DFT results

CaCoNiSb2 in I-4m2 by MACE-MPA-0 (machine-learned potential) → ΔH_f -0.37 eV per atom
CrMoN2 in Cm by r2SCAN meta-GGA (remark: doubtful: it includes the strain energy of another functional's geometry) → ΔH_f -0.11 eV per atom
In3GaSb4 in P-43m by rSCAN (remark: doubtful: it includes the strain energy of another functional's geometry) → ΔH_f -0.24 eV per atom
InAl2AsBi2 in Cm by GGA-PBEsol (remark: doubtful: it includes the strain energy of another functional's geometry) → ΔH_f -0.02 eV per atom
CdSnO2 in P4mm by DFT-LDA → ΔH_f -1.24 eV per atom
Cd2Zn2S3Se in R3m by WC (remark: doubtful: it includes the strain energy of another functional's geometry) → ΔH_f -0.64 eV per atom
SrO in P63/mmc, started as wurtzite by DFT-LDA → ΔH_f -3.03 eV per atom; vs experimental value: SrO (Fm-3m): formation enthalpy -592 kJ/mol (298 K, Kubaschewski thermochemical tables)
CaMg7Si4 in P-43m by r2SCAN meta-GGA (remark: doubtful: it includes the strain energy of another functional's geometry) → ΔH_f -0.22 eV per atom
MnFeNi2 in Pmm2 by MACE-MPA-0 (machine-learned potential) → ΔH_f -0.04 eV per atom
TaC in P63/mmc, started as wurtzite by r2SCAN meta-GGA → ΔH_f -0.59 eV per atom; vs experimental value: TaC (Fm-3m): formation enthalpy -0.7592 eV/atom (298 K)
Ga3In2N5 in R-3m by r2SCAN meta-GGA → ΔH_f -0.01 eV per atom
L12 Mg3Sn by revPBE → ΔH_f -0.13 eV per atom
PbSn in R-3m, started as R3m by r²SCAN+rVV10 → ΔH_f 0.14 eV per atom
Sb2S3 in R-3m by PET-MAD-S 1.6+D3(BJ) (machine-learned potential) → ΔH_f -0.32 eV per atom; vs experimental value: Sb2S3 (Pnma): formation enthalpy -36 kcal/mol (298 K)
SnSiO4 in P2 by SevenNet-l3i5+D3(BJ) (machine-learned potential) → ΔH_f -2.07 eV per atom
BiTaO4 in P-4m2 by vdW-DF-C09 (remark: doubtful: it includes the strain energy of another functional's geometry) → ΔH_f -2.22 eV per atom
BNbO4 in Cmmm by GGA-PBE (remark: doubtful: it includes the strain energy of another functional's geometry) → ΔH_f -1.79 eV per atom
TaTiN2 in Imm2 by MACE-MPA-0 (machine-learned potential) → ΔH_f -1.28 eV per atom
Hf2TaC3 in P-3m1 by GGA-PBE (remark: doubtful: it includes the strain energy of another functional's geometry) → ΔH_f -0.91 eV per atom
Hf4W2BN in P-3m1 by GGA-PBE → ΔH_f -0.28 eV per atom
InPOF5 in C2/m by GGA-PBE (remark: doubtful: it includes the strain energy of another functional's geometry) → ΔH_f -2.25 eV per atom
AlB7N7P in Imm2 by MACE-MPA-0 (machine-learned potential) (remark: doubtful: it includes the strain energy of another functional's geometry) → ΔH_f -0.43 eV per atom
Pb2HfTiO6 in P4/mmm by GGA-PBE → ΔH_f -2.43 eV per atom
TaNb4C5 in P-6m2 by PET-OMat-S (machine-learned potential) → ΔH_f -0.16 eV per atom